theta-Al2O3 (space group C2/m), +1.12% shear strain between [100] and [010] / mBEEF / harmonic mean of the directional hole effective masses: 4.428 m₀ / E(ε) − E(0): 0.511 meV per atom / σ$_{shear}$: 1.533 GPa
Pb2HfSnO6 (space group Fm-3m) / LDA (remark: doubtful) / harmonic mean of the directional hole effective masses: 0.771 m₀
Bi3SbO2S4 (space group Cm), at 1.5 GPa / r2SCAN / harmonic mean of the directional hole effective masses: 2.155 m₀
C$_{52}$H$_{46}$S$_{4}$ (space group No. 2) / r²SCAN+rVV10 (remark: doubtful) / harmonic mean of the directional hole effective masses: 7.499 m₀
C6H4F8N2O6 (space group P-1) / LDA (remark: doubtful) / harmonic mean of the directional hole effective masses: 9.165 m₀
CH$_{4}$N$_{2}$Se (space group No. 26) / TASK (remark: doubtful) / harmonic mean of the directional hole effective masses: 1.367 m₀
Na4HClBr2 (space group P2/m) / r2SCAN / harmonic mean of the directional hole effective masses: 2.307 m₀
zinc(II) selenide (space group No. 160) / PBEsol / harmonic mean of the directional hole effective masses: 0.258 m₀ / Hill-averaged shear modulus G$_{H}$: 28.41 GPa / Young's modulus E in the Hill approximation: 74.38 GPa / elastic tensor component C$_{11}$: 105.8 GPa / elastic tensor component C$_{12}$: 49.16 GPa; vs measured: ZnSe (F-43m): shear modulus = 28.9 GPa (polycrystal, ultrasonic pulse-echo overlap), Young's modulus = 68.9 GPa (CVD material); ZnSe (phase not stated): hole mass = 0.6 m_e (300 K, zincblende and wurtzite not distinguished)
ordered Bi$_{2}$S$_{1.5}$Te$_{1.5}$ (space group No. 8), biaxially strained by -1.5% in the (0001) plane / r²SCAN+D3(BJ) / harmonic mean of the directional hole effective masses: 1.007 m₀ / E(ε) − E(0): 3.804 meV per atom / ⟨σ$_{∥}$⟩ (tension positive): -1.352 GPa
Cd4 Mn1 S4 Se1 (space group No. 82), ferromagnetic / N12 / harmonic mean of the directional hole effective masses: 0.342 m₀ / largest local spin magnetic moment μ$_{spin}$: 4.192 μB
YLuIn2O6 (space group P-3m1) / LDA (remark: doubtful) / harmonic mean of the directional hole effective masses: 1.246 m₀
Br4 I2 K2 Te1 (space group No. 12), biaxially strained by -3% in the (010) plane / PBEsol / harmonic mean of the directional hole effective masses: 0.846 m₀ / E(ε) − E(0): 4.490 meV per atom / ⟨σ$_{∥}$⟩ (tension positive): -0.645 GPa
C$_{14}$H$_{24}$Si$_{2}$ (space group No. 12) / r²SCAN+D3(BJ) (remark: doubtful: the cell isn't fully relaxed) / harmonic mean of the directional hole effective masses: 2.797 m₀
C$_{10}$H$_{6}$O$_{6}$ (space group No. 15), pressurized to 1.5 GPa / LDA (remark: doubtful) / harmonic mean of the directional hole effective masses: 2.528 m₀
Cu2 S4 Ti1 Zn1 (space group No. 31) / PBEsol / harmonic mean of the directional hole effective masses: 0.861 m₀
Ca3P2 (space group P63/mmc) / LDA / harmonic mean of the directional hole effective masses: 1.466 m₀ / median optical transition energy E$_{med}$: 3.763 eV